Computed values

1. CuSe (P-3m1), no spin: r2SCAN mean atomic volume 20 Å3/atom; vs expt.: CuSe (P63/mmc): volume = 19.31 Å³/atom (diffraction)
2. HfSnO3 (#62): r2SCAN mean atomic volume 15 Å3/atom
3. Mg3Si4O10(O2) (#9): r2SCAN+rVV10 mean atomic volume 12 Å3/atom
4. Ir2Si3 (#194): r2SCAN mean atomic volume 15 Å3/atom
5. Na6Pt2Te3 (#191): r2SCAN+rVV10 mean atomic volume 31 Å3/atom
6. BiSbSe2S (Pnma): HSE06+D3 mean atomic volume 25 Å3/atom
7. Sr2PaN3 (#12): r2SCANh mean atomic volume 17 Å3/atom
8. ZnI2 (P-3m1): r2SCAN+rVV10 mean atomic volume 32 Å3/atom
9. SnGe2S5 (#160): r2SCAN+rVV10 mean atomic volume 24 Å3/atom
10. Na3As (#176): HSE06 mean atomic volume 30 Å3/atom; vs expt.: Na3As (P63/mmc): volume = 25.17 Å³/atom (diffraction)
11. OsP4 (#2): r2SCAN+rVV10 mean atomic volume 16 Å3/atom
12. InSnI4 (#1): r2SCAN mean atomic volume 48 Å3/atom